Computed values

At the SevenNet-l3i5 (machine-learned potential) level, VPb3 (Pm-3n) (remark: without LO-TO splitting) shows a top zone-centre optical mode of 136 cm-1.

According to DFT-PBE, hexagonal Al3Zr10Sb3 (P-62m, #189) (+2.4% isotropic strain within the (0001) plane) has a volume of 22.6 Å3/atom.

At the DFT-PBE level, a freestanding sheet of ordered W0.5Mo0.5S2 shows a calculated minimum vertical band gap of 1.869 eV.

At the MS2 level, trigonal ordered Sc0.5In0.5N (P3m1, #156) shows a ΔHf of -0.84 eV atom⁻¹.

At the DFT-PBEsol level, TiBi (Fm-3m) (on the lattice of ScBi) shows an avg. NN distance rNN of 2.970 angstrom and a Ti-site bond length averaged over the 6 nearest neighbours of 2.970 angstrom.

According to DFT-PBEsol, orthorhombic IrTiO4 (Cmmm, #65) (uniaxially strained by +2% along [001]) has a lowest optical-branch frequency at the BZ center (negative for an imaginary mode) of -116.0 cm-1.

At the DFT-PBEsol level, rutile stannic oxide (P4_2/mnm, #136) (+3% strain along the [001] axis, no transverse cell relaxation) shows an avg. NN distance rNN of 2.073 angstrom, a minimum distance from Sn to its nearest neighbors of 2.073 angstrom and a maximum distance from Sn to its first-shell neighbors of 2.103 angstrom.

According to DFT-r2SCAN, tetragonal SnZr3Ba4O12 (P4/mmm, #123) (-2% isotropic strain within the (001) plane) has a lowest optical-branch frequency at the BZ center (negative for an imaginary mode) of 67.09 cm-1.

At the DFT-PBEsol level, monoclinic yttrium tantalate (P2_1, #4) shows a calculated VBM–CBM gap of 3.11 eV. Experimentally, YTaO4 (phase not stated) has an optical gap of 5.1 eV (undoped, absorption and luminescence spectra).

At the LAK level, monoclinic Ti2ZrHf3N6 (Pm, #6) shows a near-Fermi-level density of states (DOS, window half-width ≈ 0.4 eV) of 0.359 states/eV per atom.

According to DFT (LDA), monoclinic Mo4TaTi (P2/m, #10) (+1.5% isotropic strain within the (001) plane) has a near-Fermi-level density of states (DOS, window half-width ≈ 0.2 eV) of 0.715 states/eV per atom, a strain-induced change in total energy of 7.764 meV per atom and a mean in-plane stress (negative in compression) of 5.283 GPa.

At the rVV10 level, 1T-palladium ditelluride (6 GPa) shows a calculated VBM–CBM gap of 0.00 eV. Experimentally, PdTe2 (C6, P-3m1) at ambient pressure has a band gap of 0 eV (a metal, no gap).

At the DFT-PBE level, monoclinic PdLi2O2 (C2/c, #15) shows a near-Fermi-level density of states (DOS, window half-width ≈ 0.4 eV) of 0.504 states/eV per atom and an energy relative to the Immm ordering of 299.0 meV per atom.

At the GW (G₀W₀@LDA) level, trigonal PdRb2C2 (P-3m1, #164) (+1.5% isotropic strain within the (0001) plane) shows a calculated VBM–CBM gap of 2.34 eV. Experiment gives PdRb2C2 (P-3m1) an optical gap of 2.77 eV (at the absorption edge's inflection point, at an unstated temperature, by diffuse reflectance, on a powder).

At the DFT-PBEsol level, Nb2CSi (R-3m) shows a volume of 13.9 Å3/atom.

At the DFT-r2SCAN level, a freestanding sheet of GeSc2Se4 (biaxial strain ε∥ = +1.5%) (remark: doubtful) shows an EA of 4.92 eV.

At the DFT-PBE level, MgTlH3 (Pm-3m) (remark: doubtful) shows a static dielectric constant κ of 91.6.

At the GFN1-xTB (tight binding) level, monoclinic ordered Sn0.125Ge0.625Si0.25 (Cm, #8) shows a volume of 24.5 Å3/atom.

According to DFT-PBEsol, monoclinic VMgAsO6 (Cm, #8) (3 GPa) has a volume of 10.5 Å3/atom.

According to PBE+D3(BJ), WMoSe2Te2 (P-6m2) has a calculated VBM–CBM gap of 0.55 eV.

At the DFT-PBEsol level, NiCdTi2O6 (R3) (on the lattice of NiZnTi2O6) (remark: doubtful) shows a CBM effective mass of 4.06 mₑ.

According to MACE-MPA-0 (machine-learned potential), orthorhombic Pt3PdSi4 (Amm2, #38) (uniaxially strained by +1% along [010]) has a volume of 14.4 Å3/atom.

At the DFT-PBEsol level, TiMoN2 (P63/mmc) shows a near-Fermi-level density of states (DOS, window half-width ≈ 0.2 eV) of 0.402 states/eV per atom.

At the DFT (LDA) level, tetragonal ordered PbZr0.5Ti0.5O3 (P4/mmm, #123) shows a hole conductivity effective mass (directional harmonic mean) of 0.417 mₑ.